Relaxed structures from a DFT study of Fe on Ti's site in PbTiO3 (P4mm)

They can include metastable forms and reference structures, such as a clean host or a free molecule. Learned potentials proposed many of the starting structures, and made any amorphous part.

A periodic cell (FeO69Pb23Ti22, atomic moments summing to 3.8 μB), relaxed in r2SCAN with forces of up to 0.14 eV/Å left:
115
Lattice="-11.5269 3.8423 0 0 -11.5269 4.4826 -3.8423 7.6846 8.9651" pbc="T T T"
Pb -11.5 3.861 0.098
O -3.84 -1.908 1.677
O -9.609 0.009 1.689
O -5.77 0.007 1.673
O -1.903 0.015 1.676
O -11.52 1.936 1.673
O -7.697 1.935 1.672
O -3.836 1.932 1.692
O -9.608 3.884 1.69
Ti -9.607 -1.925 2.121
Ti -5.766 -1.917 2.126
Ti -1.918 -1.916 2.128
Ti -9.607 1.927 2.136
Ti -5.771 1.927 2.127
Ti -1.92 1.922 2.14
O -9.606 -5.768 3.825
O -5.79 -5.768 3.889
O -1.924 -5.771 3.891
O -9.608 -1.955 3.883
O -5.767 -1.927 3.884
O -1.925 -1.93 3.884
O -9.608 1.923 3.89
O -5.771 1.917 3.88
O -1.921 1.92 3.89
O -9.607 5.762 3.959
Pb -7.72 -7.67 4.58
Pb -3.843 -7.688 4.578
Pb -11.502 -3.866 4.577
Pb -7.717 -3.863 4.579
Pb -3.849 -3.848 4.58
Pb -11.53 -0.002 4.582
Pb -7.686 -0.001 4.578
Pb -3.843 -0.005 4.584
Pb -3.847 3.843 4.586
Pb -11.489 3.883 4.561
Pb -7.726 3.888 4.558
O -1.901 -7.701 6.15
O -11.52 -1.941 6.149
O -7.696 -1.941 6.146
O -7.691 1.917 6.149
O -5.785 -7.674 6.15
O -11.457 -5.765 6.209
O -7.759 -5.766 6.21
O -3.853 -5.777 6.168
O -9.607 -3.893 6.166
O -5.783 -3.863 6.152
O -1.918 -3.853 6.15
O -3.848 -1.936 6.151
O -9.607 -0.019 6.165
O -5.773 -0.006 6.152
O -11.525 1.912 6.155
O -3.85 1.919 6.154
O -13.455 3.841 6.159
O -9.608 3.837 6.172
O -5.763 3.847 6.16
O -11.534 5.763 6.175
O -7.68 5.765 6.174
O -13.451 7.683 6.159
Fe -9.606 -5.765 6.595
Ti -5.769 -5.769 6.616
Ti -1.917 -5.773 6.606
Ti -9.606 -1.933 6.61
Ti -5.772 -1.929 6.603
Ti -1.915 -1.921 6.604
Ti -9.606 1.916 6.612
Ti -5.776 1.928 6.602
Ti -13.455 5.764 6.614
Ti -9.605 5.767 6.602
Ti -5.758 5.767 6.619
O -5.766 -5.767 8.367
O -13.443 -1.931 8.357
O -9.603 -1.934 8.365
O -5.771 -1.923 8.356
O -13.446 1.921 8.363
O -9.6 1.918 8.369
O -5.771 1.927 8.363
O -13.457 5.772 8.373
O -9.603 5.771 8.366
O -5.756 5.769 8.378
O -13.446 9.626 8.364
Pb -11.488 -3.88 9.041
Pb -7.727 -3.878 9.041
Pb -3.852 -3.843 9.05
Pb -11.522 -0.008 9.05
Pb -3.852 0.007 9.046
Pb -11.522 3.849 9.047
Pb -7.683 -0.002 9.065
Pb -7.681 3.845 9.066
Pb -3.844 3.848 9.063
Pb -11.53 7.691 9.061
Pb -7.682 7.688 9.065
O -3.839 -5.763 10.635
O -5.761 -3.845 10.638
O -11.522 -1.92 10.638
O -7.686 -1.917 10.649
O -3.852 -1.922 10.61
O -13.446 -0.008 10.609
O -9.604 0.003 10.641
O -5.765 -0.001 10.638
O -11.521 1.924 10.613
O -7.686 1.924 10.649
O -3.845 1.923 10.638
O -13.451 3.849 10.611
O -9.603 3.846 10.638
O -5.758 3.845 10.645
O -11.529 5.768 10.634
O -9.605 -3.837 10.655
Ti -13.449 1.921 11.04
Ti -13.441 -1.924 11.081
Ti -9.605 -1.915 11.102
Ti -5.766 -1.928 11.09
Ti -9.611 1.924 11.09
Ti -5.763 1.92 11.099
O -9.605 -1.914 12.862
O -5.743 -1.927 12.854

A periodic cell (FeO69Pb23Ti22, charge -1, atomic moments summing to 4.8 μB), relaxed in r2SCAN:
115
Lattice="-11.5269 3.8423 0 0 -11.5269 4.4826 -3.8423 7.6846 8.9651" pbc="T T T"
Pb -11.492 3.877 0.146
O -3.845 -1.929 1.678
O -9.606 -0.004 1.673
O -5.76 -0.005 1.677
O -1.932 -0.008 1.693
O -11.531 1.907 1.694
O -7.68 1.908 1.69
O -3.844 1.916 1.677
O -9.605 3.815 1.698
Ti -9.607 -1.919 2.125
Ti -5.765 -1.921 2.136
Ti -1.923 -1.925 2.139
Ti -9.603 1.927 2.148
Ti -5.76 1.92 2.135
Ti -1.915 1.919 2.148
O -9.604 -5.765 3.841
O -5.76 -5.761 3.882
O -1.929 -5.759 3.892
O -9.607 -1.918 3.882
O -5.758 -1.916 3.891
O -1.929 -1.925 3.895
O -9.605 1.923 3.91
O -5.756 1.915 3.892
O -1.918 1.919 3.911
O -9.604 5.765 4.074
Pb -7.721 -7.65 4.629
Pb -3.843 -7.686 4.59
Pb -11.497 -3.878 4.628
Pb -7.724 -3.876 4.628
Pb -3.852 -3.841 4.587
Pb -11.532 -0.001 4.588
Pb -7.684 -0.002 4.585
Pb -3.838 0.001 4.585
Pb -3.844 3.846 4.585
Pb -11.495 3.874 4.58
Pb -7.715 3.876 4.579
O -5.751 -7.688 6.175
O -1.934 -7.683 6.174
O -11.553 -5.765 6.181
O -7.659 -5.762 6.181
O -3.844 -5.758 6.154
O -9.607 -3.818 6.177
O -5.752 -3.835 6.173
O -1.927 -3.838 6.159
O -11.533 -1.909 6.17
O -7.682 -1.908 6.17
O -3.841 -1.915 6.159
O -9.607 -0.002 6.155
O -5.76 0.005 6.156
O -11.528 1.917 6.166
O -7.686 1.917 6.162
O -3.847 1.923 6.156
O -13.454 3.846 6.166
O -9.605 3.831 6.183
O -5.758 3.846 6.166
O -11.539 5.764 6.186
O -7.672 5.765 6.188
O -13.452 7.685 6.161
Ti -5.773 -5.763 6.628
Ti -1.926 -5.762 6.613
Ti -9.607 -1.93 6.625
Ti -5.764 -1.916 6.615
Ti -1.918 -1.915 6.612
Ti -9.606 1.914 6.613
Ti -5.77 1.929 6.607
Ti -13.455 5.768 6.617
Ti -9.604 5.766 6.589
Ti -5.754 5.766 6.626
Fe -9.606 -5.764 6.72
O -5.766 -5.763 8.392
O -13.455 -1.921 8.37
O -9.605 -1.926 8.388
O -5.762 -1.912 8.371
O -13.449 1.925 8.371
O -9.602 1.914 8.373
O -5.768 1.924 8.366
O -13.457 5.769 8.375
O -9.603 5.762 8.356
O -5.761 5.757 8.383
O -13.445 9.599 8.366
Pb -11.521 3.853 9.05
Pb -11.496 -3.872 9.061
Pb -7.722 -3.874 9.061
Pb -3.854 -3.843 9.058
Pb -11.526 -0.008 9.057
Pb -7.685 -0.005 9.065
Pb -3.851 0.01 9.055
Pb -7.685 3.844 9.062
Pb -3.843 3.852 9.069
Pb -11.522 7.692 9.065
Pb -7.68 7.681 9.069
O -3.838 -5.761 10.639
O -5.758 -3.844 10.647
O -11.524 -1.915 10.644
O -7.687 -1.913 10.65
O -3.849 -1.917 10.621
O -13.448 -0.004 10.621
O -9.605 0.004 10.639
O -5.766 0.001 10.638
O -11.523 1.924 10.619
O -7.686 1.921 10.641
O -3.847 1.922 10.641
O -13.45 3.849 10.618
O -9.606 3.844 10.634
O -5.768 3.838 10.643
O -11.526 5.764 10.636
O -9.606 -3.83 10.67
Ti -13.442 -1.922 11.091
Ti -9.606 -1.913 11.109
Ti -5.768 -1.925 11.094
Ti -13.449 1.922 11.055
Ti -9.608 1.924 11.091
Ti -5.766 1.92 11.103
O -9.6 -1.921 12.866
O -5.771 -1.928 12.851

A periodic cell (FeO69Pb23Ti22, charge +1, atomic moments summing to 2.8 μB), relaxed in r2SCAN:
115
Lattice="-11.5269 3.8423 0 0 -11.5269 4.4826 -3.8423 7.6846 8.9651" pbc="T T T"
Pb -11.526 3.844 0.077
O -3.835 -1.904 1.692
O -9.607 0.014 1.708
O -5.771 0.013 1.69
O -1.898 0.019 1.677
O -7.701 1.95 1.678
O -3.835 1.934 1.703
O -11.514 1.95 1.674
O -9.607 3.923 1.662
Ti -9.606 -1.923 2.147
Ti -5.763 -1.916 2.133
Ti -1.913 -1.912 2.135
Ti -9.608 1.925 2.133
Ti -5.772 1.931 2.137
Ti -1.92 1.925 2.132
O -9.602 5.764 3.658
O -9.607 -5.77 3.889
O -5.777 -5.771 3.902
O -1.918 -5.77 3.899
O -9.609 -1.946 3.908
O -5.767 -1.925 3.895
O -1.91 -1.918 3.893
O -9.608 1.933 3.883
O -5.781 1.931 3.892
O -1.907 1.924 3.882
Pb -7.685 -7.685 4.556
Pb -3.843 -7.684 4.582
Pb -11.526 -3.844 4.558
Pb -7.682 -3.844 4.556
Pb -3.839 -3.844 4.586
Pb -11.525 -0.004 4.586
Pb -7.687 -0.003 4.585
Pb -3.847 -0.003 4.588
Pb -11.535 3.837 4.575
Pb -7.681 3.837 4.574
Pb -3.842 3.842 4.586
O -11.446 -5.762 6.145
O -7.766 -5.767 6.142
O -9.603 -3.926 6.142
O -5.786 -7.673 6.151
O -1.896 -7.698 6.152
O -3.848 -5.775 6.183
O -5.785 -3.863 6.154
O -1.909 -3.854 6.164
O -11.512 -1.948 6.157
O -7.697 -1.949 6.153
O -3.845 -1.932 6.165
O -9.605 -0.012 6.182
O -5.775 -0.008 6.165
O -11.524 1.925 6.152
O -7.689 1.929 6.153
O -3.841 1.921 6.165
O -13.441 3.84 6.156
O -5.771 3.844 6.154
O -9.607 3.859 6.153
O -11.51 5.765 6.152
O -7.702 5.764 6.151
O -13.44 7.683 6.157
Fe -9.604 -5.763 6.459
Ti -5.759 -5.767 6.609
Ti -1.912 -5.774 6.617
Ti -9.603 -1.921 6.611
Ti -5.769 -1.932 6.612
Ti -1.918 -1.925 6.616
Ti -9.605 1.929 6.617
Ti -5.765 1.921 6.615
Ti -13.441 5.762 6.615
Ti -5.77 5.765 6.612
Ti -9.605 5.766 6.668
O -5.778 -5.769 8.358
O -13.431 -1.936 8.372
O -9.602 -1.94 8.36
O -5.775 -1.936 8.368
O -13.444 1.916 8.374
O -9.605 1.929 8.372
O -5.764 1.925 8.374
O -13.443 5.767 8.372
O -9.605 5.772 8.42
O -5.765 5.77 8.37
O -13.447 9.621 8.379
Pb -11.532 -3.833 9.057
Pb -7.676 -3.834 9.053
Pb -3.84 -3.845 9.065
Pb -11.521 0.001 9.069
Pb -7.683 0.005 9.07
Pb -3.844 0.002 9.068
Pb -11.529 3.843 9.08
Pb -7.678 3.844 9.079
Pb -3.842 3.844 9.072
Pb -11.535 7.69 9.078
Pb -7.682 7.694 9.078
O -3.844 -5.767 10.647
O -9.603 -3.859 10.633
O -5.772 -3.845 10.633
O -11.525 -1.929 10.639
O -7.685 -1.931 10.638
O -3.844 -1.929 10.643
O -13.445 -0.002 10.642
O -9.602 -0.003 10.649
O -5.764 -0.002 10.649
O -11.526 1.919 10.649
O -3.838 1.923 10.649
O -7.681 1.924 10.655
O -13.449 3.842 10.652
O -9.602 3.843 10.659
O -5.753 3.849 10.655
O -11.532 5.769 10.658
Ti -13.447 -1.921 11.099
Ti -9.604 -1.927 11.095
Ti -5.763 -1.924 11.098
Ti -13.449 1.92 11.095
Ti -9.604 1.921 11.105
Ti -5.757 1.922 11.104
O -9.606 -1.923 12.854
O -5.75 -1.922 12.86

A periodic cell (FeO36Pb12Ti11, charge +1, net moment 3 μB), relaxed in HSE06 with forces of up to 0.20 eV/Å left:
60
Lattice="7.6846 -3.8423 4.4826 3.8423 7.6846 -4.4826 -3.8423 7.6846 4.4826" pbc="T T T"
Pb 3.846 7.688 -4.36
O 3.859 5.783 -2.791
Ti 5.768 5.758 -2.332
O 1.926 1.915 -0.619
O 1.941 5.755 -0.607
O 5.777 5.773 -0.618
O 1.936 9.614 -0.619
Pb -0.001 3.84 0.114
Pb 3.844 3.839 0.112
Pb 0.002 7.69 0.146
Pb 3.826 7.676 0.143
Pb 7.694 7.674 0.146
Pb 3.83 11.539 0.144
Pb 7.682 3.843 0.16
Pb 0.003 11.525 0.155
O 5.739 0.01 1.688
O 1.919 0.085 1.674
O 0.086 1.92 1.675
O 3.752 1.917 1.67
O 7.677 1.928 1.723
O 1.921 3.752 1.667
O 5.737 3.832 1.687
O 9.627 3.856 1.693
O 0.01 5.738 1.675
O 3.828 5.742 1.671
O 7.687 5.758 1.706
O 1.924 7.675 1.701
O 5.751 7.692 1.681
O 0.006 9.602 1.688
O 3.852 9.603 1.681
O 1.926 11.537 1.704
Fe 1.924 1.921 1.982
Ti 1.92 5.771 2.14
Ti 5.75 5.764 2.147
Ti 5.774 1.922 2.152
Ti 9.618 1.924 2.154
Ti 9.599 5.762 2.152
Ti 1.928 9.605 2.153
Ti 5.76 9.605 2.192
O 1.931 1.921 3.63
O 5.767 -1.923 3.868
O 5.751 1.92 3.866
O -1.912 5.769 3.861
O 1.924 5.753 3.853
O 5.748 5.764 3.863
O 1.92 9.606 3.873
O 5.766 9.609 3.91
Pb 3.848 3.856 4.627
Pb 0.001 7.685 4.596
Pb 3.839 7.686 4.639
O 5.777 -0.014 6.158
O 3.827 1.909 6.167
O 1.911 3.831 6.167
O 5.763 3.836 6.16
O -0.011 5.78 6.158
O 3.836 5.765 6.168
O 5.768 7.689 6.181
Ti 5.762 1.917 6.624
Ti 1.917 5.762 6.63
Ti 5.766 5.763 6.629

A periodic cell (FeO36Pb12Ti11, net moment 4 μB), relaxed in HSE06 with forces of up to 0.36 eV/Å left:
60
Lattice="7.6846 -3.8423 4.4826 3.8423 7.6846 -4.4826 -3.8423 7.6846 4.4826" pbc="T T T"
Pb 3.863 7.692 -4.357
O 3.857 5.772 -2.813
Ti 5.776 5.757 -2.333
O 1.927 1.917 -0.687
O 1.937 5.729 -0.631
O 5.774 5.772 -0.617
O 1.937 9.608 -0.623
Pb 0.015 3.827 0.13
Pb 3.818 3.839 0.131
Pb 7.686 3.85 0.146
Pb 0.013 7.68 0.127
Pb 3.886 7.73 0.115
Pb 7.641 7.725 0.117
Pb 0.014 11.541 0.122
Pb 3.881 11.489 0.115
O 0.005 9.605 1.644
O 1.921 0.041 1.687
O 5.741 0.018 1.68
O 0.079 1.916 1.723
O 3.757 1.918 1.733
O 7.677 1.928 1.693
O 1.919 3.794 1.684
O 5.74 3.827 1.687
O 9.625 3.853 1.679
O 0.015 5.748 1.661
O 3.836 5.746 1.683
O 7.685 5.748 1.701
O 1.916 7.682 1.69
O 5.756 7.674 1.697
O 3.832 9.603 1.702
O 1.92 11.532 1.69
Fe 1.92 1.92 2.132
Ti 9.618 1.919 2.133
Ti 1.928 5.773 2.143
Ti 9.599 5.771 2.147
Ti 5.761 9.609 2.146
Ti 5.765 1.921 2.156
Ti 5.753 5.756 2.158
Ti 1.91 9.609 2.152
O 5.797 -1.921 3.871
O 5.762 1.913 3.868
O -1.902 5.792 3.854
O 1.919 5.755 3.857
O 5.759 5.762 3.874
O 1.887 9.611 3.875
O 5.763 9.613 3.865
O 1.919 1.911 3.954
Pb 3.786 3.795 4.581
Pb -0.026 7.685 4.613
Pb 3.828 7.691 4.606
O 5.767 3.829 6.13
O 3.826 5.774 6.136
O 5.766 7.696 6.125
O 5.785 -0.011 6.168
O 3.847 1.907 6.176
O 1.915 3.848 6.176
O -0.001 5.774 6.17
Ti 5.775 1.922 6.615
Ti 1.923 5.772 6.632
Ti 5.755 5.756 6.566

A periodic cell (FeO36Pb12Ti11, charge -1, net moment 5 μB), relaxed in HSE06 with forces of up to 0.13 eV/Å left:
60
Lattice="7.6846 -3.8423 4.4826 3.8423 7.6846 -4.4826 -3.8423 7.6846 4.4826" pbc="T T T"
Pb 3.874 7.715 -4.32
O 3.839 5.749 -2.811
Ti 5.769 5.763 -2.335
O 1.928 1.92 -0.681
O 1.92 5.75 -0.642
O 5.772 5.769 -0.613
O 1.936 9.606 -0.621
Pb 7.687 3.845 0.132
Pb 0.011 7.672 0.125
Pb 3.88 7.717 0.123
Pb 7.651 7.721 0.124
Pb 0.008 11.546 0.117
Pb 3.875 11.495 0.121
Pb 0.032 3.808 0.168
Pb 3.805 3.812 0.174
O 0 9.604 1.642
O 1.918 -0.038 1.68
O 5.771 -0.002 1.679
O -0.036 1.917 1.674
O 3.876 1.919 1.685
O 7.685 1.914 1.659
O 5.775 3.842 1.688
O 9.591 3.838 1.676
O 1.919 3.879 1.68
O 0.002 5.772 1.674
O 3.849 5.768 1.69
O 7.68 5.761 1.673
O 1.919 7.689 1.664
O 5.764 7.674 1.696
O 3.83 9.603 1.692
O 1.917 11.523 1.666
Ti 5.756 1.918 2.149
Ti 9.606 1.918 2.124
Ti 1.928 5.765 2.147
Ti 5.768 5.757 2.149
Ti 9.611 5.77 2.139
Ti 1.91 9.608 2.13
Ti 5.765 9.61 2.112
Fe 1.918 1.919 2.236
O 1.914 9.604 3.849
O 5.76 9.603 3.837
O 5.771 -1.918 3.86
O 5.764 1.92 3.869
O -1.908 5.771 3.852
O 1.926 5.76 3.868
O 5.775 5.76 3.869
O 1.922 1.919 4.051
Pb 3.793 3.795 4.593
Pb 3.829 7.694 4.6
Pb -0.042 7.717 4.653
O 5.764 3.838 6.132
O 3.836 5.761 6.136
O 5.759 7.686 6.121
O 5.756 0.007 6.17
O 3.851 1.921 6.175
O 1.919 3.853 6.174
O 0.004 5.752 6.173
Ti 5.773 1.924 6.616
Ti 1.922 5.771 6.624
Ti 5.755 5.756 6.57

A periodic cell (FeO36Pb12Ti11, charge -2, net moment 4 μB), relaxed in HSE06:
60
Lattice="7.6846 -3.8423 4.4826 3.8423 7.6846 -4.4826 -3.8423 7.6846 4.4826" pbc="T T T"
Pb 3.88 7.723 -4.303
O 3.826 5.731 -2.82
Ti 5.771 5.756 -2.347
O 1.923 1.92 -0.685
O 1.91 5.764 -0.658
O 5.774 5.779 -0.617
O 1.941 9.606 -0.622
Pb 7.689 3.848 0.119
Pb 0.005 7.671 0.122
Pb 3.908 7.739 0.115
Pb 7.631 7.742 0.117
Pb 0.004 11.544 0.11
Pb 3.902 11.473 0.112
Pb 0.04 3.8 0.19
Pb 3.793 3.806 0.193
O 1.914 -0.099 1.648
O -0.095 1.916 1.646
O 7.686 1.906 1.633
O 1.917 7.697 1.648
O -0.008 9.604 1.638
O 5.785 -0.008 1.678
O 3.936 1.92 1.66
O 5.794 3.848 1.684
O 9.572 3.829 1.664
O 1.922 3.941 1.654
O 0 5.792 1.676
O 3.864 5.784 1.692
O 7.677 5.765 1.657
O 5.775 7.665 1.705
O 3.818 9.603 1.698
O 1.91 11.514 1.651
Ti 5.76 1.919 2.143
Ti 9.601 1.917 2.109
Ti 1.934 5.771 2.142
Ti 5.772 5.752 2.148
Ti 9.604 5.775 2.128
Ti 1.904 9.607 2.12
Ti 5.767 9.61 2.07
Fe 1.915 1.917 2.329
O 1.921 9.604 3.839
O 5.753 9.595 3.808
O 5.757 -1.911 3.864
O 5.753 1.926 3.873
O 1.934 5.748 3.872
O -1.905 5.757 3.859
O 5.786 5.758 3.87
O 1.93 1.93 4.234
Pb 3.766 3.768 4.586
Pb 3.832 7.686 4.592
Pb -0.053 7.72 4.674
O 5.766 3.841 6.141
O 3.836 5.759 6.142
O 5.75 7.679 6.111
O 5.747 0.02 6.174
O 3.867 1.931 6.19
O 1.925 3.866 6.189
O 0.014 5.739 6.175
Ti 5.78 1.924 6.624
Ti 1.92 5.778 6.629
Ti 5.747 5.751 6.561

A periodic cell (FeO36Pb12Ti11, charge +2), relaxed in HSE06:
60
Lattice="7.6846 -3.8423 4.4826 3.8423 7.6846 -4.4826 -3.8423 7.6846 4.4826" pbc="T T T"
Pb 3.886 7.686 -4.325
O 3.871 5.763 -2.813
Ti 5.763 5.751 -2.328
O 1.945 1.923 -0.644
O 1.969 5.748 -0.621
O 5.769 5.732 -0.616
O 1.978 9.63 -0.639
Pb 0.012 3.848 0.105
Pb 0.01 7.681 0.137
Pb 3.824 7.66 0.143
Pb 0.006 11.521 0.12
Pb 3.814 3.83 0.193
Pb 7.688 3.839 0.152
Pb 7.699 7.668 0.172
Pb 3.843 11.523 0.201
O 0.106 1.924 1.604
O 5.725 0.012 1.701
O 1.915 0.087 1.704
O 3.692 1.924 1.682
O 7.676 1.932 1.719
O 1.906 3.762 1.678
O 5.728 3.829 1.686
O 9.643 3.854 1.683
O 3.819 5.742 1.675
O 0.01 5.753 1.661
O 7.696 5.76 1.698
O 1.937 7.675 1.707
O 5.752 7.691 1.691
O 0.022 9.608 1.663
O 3.854 9.611 1.68
O 1.956 11.529 1.671
Fe 1.897 1.931 2.034
Ti 9.633 1.913 2.139
Ti 5.749 5.763 2.149
Ti 9.613 5.764 2.13
Ti 5.794 1.922 2.158
Ti 1.898 5.769 2.158
Ti 1.919 9.602 2.159
Ti 5.771 9.6 2.21
O 1.777 1.984 3.621
O 5.776 -1.938 3.868
O 5.77 1.929 3.865
O -1.872 5.755 3.861
O 1.889 5.754 3.874
O 5.744 5.761 3.864
O 1.871 9.624 3.885
O 5.769 9.616 3.926
Pb 3.875 3.869 4.627
Pb -0.009 7.698 4.641
Pb 3.832 7.685 4.638
O 5.773 -0.009 6.132
O 5.765 3.837 6.148
O -0.009 5.755 6.131
O 3.831 1.908 6.175
O 1.904 3.826 6.159
O 3.832 5.762 6.152
O 5.763 7.689 6.151
Ti 5.772 1.921 6.616
Ti 1.928 5.759 6.631
Ti 5.782 5.771 6.611

A periodic cell (FeO36Pb12Ti11, charge +4), relaxed in HSE06 with forces of up to 0.16 eV/Å left:
60
Lattice="7.6846 -3.8423 4.4826 3.8423 7.6846 -4.4826 -3.8423 7.6846 4.4826" pbc="T T T"
Pb 3.883 7.766 -4.271
O 3.864 5.772 -3.005
Ti 5.672 5.642 -2.382
Ti 1.976 9.572 -2.273
O 2.299 2.244 -0.774
O 5.345 5.316 -0.692
O 2.276 5.416 -0.733
O 1.976 9.562 -0.563
Pb 0.059 3.772 0.145
Pb -0.016 7.626 0.068
Pb 3.816 7.609 0.144
Pb 3.864 11.53 0.098
Pb 3.86 3.787 0.236
Pb 7.68 3.839 0.201
Pb 7.685 7.685 0.24
O -0.009 9.553 1.424
O 2.032 3.757 1.505
O 1.851 11.525 1.497
O 3.807 1.977 1.588
O 5.668 3.795 1.641
O 3.829 5.676 1.557
O 0.049 5.678 1.711
O 5.698 0.006 1.759
O 1.949 0.147 1.803
O 7.664 1.927 1.835
O 0.091 2.018 1.813
O 9.671 3.829 1.756
O 7.613 5.688 1.835
O 1.958 7.636 1.764
O 5.694 7.651 1.834
O 3.799 9.654 1.76
Ti 1.841 9.661 2.046
Ti 9.655 1.859 2.054
Fe 2.018 2.006 2.147
Ti 5.766 1.912 2.244
Ti 5.716 5.69 2.212
Ti 1.962 5.754 2.166
Ti 5.646 9.571 2.258
O 2.322 2.376 3.731
O 1.499 9.96 3.738
O -1.895 5.763 3.846
O 5.704 -1.923 3.949
O 2.164 5.51 3.872
O 5.452 5.476 3.925
O 5.598 2.009 3.954
O 5.697 9.656 3.964
Pb 7.719 7.739 4.383
Pb 3.763 7.625 4.628
Pb -0.091 7.744 4.687
Pb 3.776 3.862 4.976
O 5.755 7.67 5.946
O 3.778 1.966 6.14
O 5.712 3.826 6.103
O 5.667 -0.013 6.21
O 1.933 3.841 6.174
O 3.817 5.728 6.173
O -0.067 5.715 6.268
Ti 5.867 5.853 6.492
Ti 5.82 1.875 6.618
Ti 1.809 5.796 6.72

A periodic cell (FeO36Pb12Ti11, charge +4, net moment 4 μB), relaxed in HSE06 with forces of up to 0.13 eV/Å left:
60
Lattice="7.6846 -3.8423 4.4826 3.8423 7.6846 -4.4826 -3.8423 7.6846 4.4826" pbc="T T T"
Pb 3.85 7.744 -4.304
O 3.871 5.774 -3.018
Ti 5.689 5.609 -2.403
O 2.32 2.282 -0.796
O 2.29 5.389 -0.765
O 5.355 5.309 -0.707
O 1.964 9.551 -0.579
Pb 0.034 3.808 0.136
Pb -0.049 7.618 0.066
Pb 3.945 11.488 0.093
Pb 3.854 3.814 0.195
Pb 7.669 3.844 0.182
Pb 3.814 7.621 0.158
Pb 7.662 7.781 0.217
O -0.022 9.543 1.416
O 3.795 1.98 1.543
O 2.025 3.796 1.521
O 3.82 5.671 1.538
O 1.855 11.507 1.494
O 5.651 3.792 1.607
O 5.703 0.01 1.737
O 9.693 3.833 1.74
O 0.038 5.7 1.707
O 7.666 1.94 1.827
O 0.136 2.033 1.812
O 1.958 7.642 1.751
O 5.688 7.643 1.842
O 3.803 9.645 1.762
O 1.958 0.158 1.857
O 7.62 5.672 1.861
Ti 9.657 1.852 2.023
Ti 1.844 9.646 2.033
Fe 1.991 1.984 2.096
Ti 5.771 1.909 2.211
Ti 5.714 5.69 2.206
Ti 9.604 5.729 2.2
Ti 1.947 5.757 2.166
Ti 5.661 9.573 2.277
O 1.502 9.942 3.73
O 5.587 1.981 3.922
O 2.423 2.428 3.944
O 5.438 5.466 3.905
O 2.11 5.554 3.874
O -1.864 5.787 3.893
O 5.731 -1.892 3.976
O 5.684 9.65 3.987
Pb 7.732 7.731 4.368
Pb 3.76 7.602 4.597
Pb -0.059 7.711 4.66
Pb 3.732 3.808 4.975
O 5.747 7.659 5.919
O 5.678 3.816 6.087
O 3.809 5.703 6.141
O 5.701 -0.015 6.22
O 3.806 1.933 6.276
O 1.92 3.862 6.282
O -0.065 5.731 6.285
Ti 5.858 5.851 6.475
Ti 5.811 1.875 6.662
Ti 1.809 5.796 6.744

A periodic cell (FeO36Pb12Ti11, charge -4), relaxed in HSE06:
60
Lattice="7.6846 -3.8423 4.4826 3.8423 7.6846 -4.4826 -3.8423 7.6846 4.4826" pbc="T T T"
Pb 3.858 7.717 -4.362
O 3.811 5.727 -2.838
Ti 5.764 5.735 -2.392
O 1.952 1.977 -0.725
O 1.772 5.674 -0.747
O 5.767 5.73 -0.656
O 1.874 9.557 -0.64
Pb 3.905 7.675 -0.146
Pb 3.914 11.422 0.046
Pb 7.655 3.867 0.073
Pb 7.603 7.737 0.066
Pb 0.014 11.526 0.071
Pb 0.106 3.762 0.24
Pb 0.047 7.636 0.177
Pb 3.714 3.795 0.32
O 7.68 1.888 1.544
O 1.846 -0.091 1.577
O -0.105 1.84 1.591
O 9.551 3.811 1.63
O 7.692 5.781 1.606
O 5.775 7.646 1.642
O 3.811 9.574 1.632
O 0.005 9.66 1.628
O 1.929 11.524 1.611
O 5.802 0.005 1.677
O 4.023 1.956 1.667
O 5.873 3.864 1.725
O 1.883 4.037 1.666
O -0.017 5.778 1.712
O 1.793 7.699 1.864
Ti 9.573 1.893 2.038
O 3.88 5.672 2.012
Ti 5.755 9.597 2.024
Ti 9.582 5.757 2.104
Ti 1.925 9.602 2.121
Ti 5.797 1.926 2.156
Ti 5.772 5.765 2.186
Ti 1.94 5.798 2.261
Fe 1.421 1.424 2.824
O 5.749 -1.913 3.832
O 5.716 9.551 3.78
O 1.97 9.69 3.836
O 5.775 1.941 3.903
O -1.905 5.765 3.871
O 5.918 5.804 3.906
O 1.867 5.684 4
O 2.133 2.135 4.328
Pb 3.765 3.751 4.483
Pb 3.817 7.689 4.558
Pb -0.114 7.811 4.728
O 5.736 7.674 6.023
O 3.843 5.769 6.143
O 5.776 -0.008 6.212
O 3.886 1.914 6.219
O 5.806 3.85 6.177
O 1.886 3.87 6.229
O -0.011 5.796 6.187
Ti 5.753 5.754 6.52
Ti 5.782 1.917 6.632
Ti 1.916 5.774 6.591

A periodic cell (FeO36Pb12Ti11, charge -4, net moment 4 μB), relaxed in HSE06:
60
Lattice="7.6846 -3.8423 4.4826 3.8423 7.6846 -4.4826 -3.8423 7.6846 4.4826" pbc="T T T"
Pb 3.83 7.684 -4.407
O 3.822 5.743 -2.866
Ti 5.758 5.727 -2.387
O 1.961 1.972 -0.708
O 1.872 5.747 -0.739
O 5.739 5.762 -0.658
O 1.907 9.539 -0.65
Pb 3.912 7.701 0.022
Pb 7.669 3.822 0.07
Pb -0.025 11.546 0.061
Pb 3.914 11.49 0.144
Pb 0.091 3.774 0.206
Pb 0.02 7.64 0.154
Pb 7.652 7.728 0.156
Pb 3.703 3.748 0.29
O 1.865 -0.109 1.551
O -0.127 1.863 1.554
O 7.683 1.896 1.588
O 9.565 3.82 1.608
O 7.688 5.747 1.626
O 5.761 7.577 1.628
O 0.001 9.649 1.606
O 3.744 9.572 1.621
O 1.908 11.531 1.63
O 5.795 0.017 1.661
O 3.984 1.929 1.682
O 5.837 3.842 1.697
O 1.871 3.986 1.666
O -0.008 5.763 1.677
O 1.81 7.674 1.778
O 3.845 5.682 1.895
Ti 9.598 1.911 2.028
Ti 9.569 5.752 2.101
Ti 1.906 9.595 2.111
Ti 5.757 9.598 2.074
Ti 5.779 1.918 2.154
Ti 5.75 5.741 2.166
Ti 1.923 5.778 2.228
Fe 1.518 1.528 2.667
O 1.956 9.647 3.836
O 5.732 -1.885 3.857
O 5.774 1.934 3.893
O -1.884 5.741 3.887
O 5.859 5.789 3.894
O 5.715 9.557 3.904
O 1.873 5.706 3.966
O 2.088 2.1 4.357
Pb 3.741 3.737 4.565
Pb 3.849 7.72 4.565
Pb -0.086 7.781 4.699
O 5.763 7.68 6.058
O 5.769 -0.016 6.194
O 3.953 1.93 6.222
O 1.91 3.945 6.231
O 5.828 3.855 6.189
O -0.013 5.796 6.181
O 3.861 5.799 6.168
Ti 5.755 5.752 6.535
Ti 5.79 1.918 6.643
Ti 1.926 5.79 6.613
